First-principles data

* SrSiS₃ (P2₁/c, no. 14): HSE06 calculated band gap 4.16 eV
* HfNbCoSi₂ (C2/m, no. 12): r2SCAN calculated band gap 0.00 eV
* Ta₃Te₄S₂ (P3m1, no. 156): HSE06 calculated band gap 0.00 eV
* Li2O2 (C2/m): HSE06 calculated band gap 4.90 eV; vs expt.: Li2O2 (P63/mmc): optical gap 3.0 eV (powder, 295 K, UV/Vis diffuse reflectance)
* Ti₆In₂Si (P6̄2m, no. 189): r2SCAN calculated band gap 0.00 eV
* NaBa₂ReN₄ (P2₁/m, no. 11): HSE06 calculated band gap 3.20 eV
* K₂PbS₂ (P2₁/c, no. 14): HSE06 calculated band gap 2.04 eV
* Ta₂Ir₂SnSi (Pm, no. 6): HSE06 calculated band gap 1.48 eV